Calculations on WRh2O6 (I4/m, no. 87) with r2SCAN meta-GGA yield a bulk modulus of 119 GPa.
With r²SCAN+U, we obtain for HgMn6O13 (P-1) a bulk modulus of 69 GPa.
When NiLiPO4 (Pnma) is measured, the bulk modulus is 94 GPa (powder, synchrotron XRD in a diamond anvil cell to 39.7 GPa). Calculations on NiLiPO4 (Cmcm, no. 63) with r²SCAN+U+rVV10 yield a bulk modulus of 139 GPa.
Calculations on NbNa2F6 (P-31m, no. 162) with r2SCAN meta-GGA yield a bulk modulus of 48 GPa.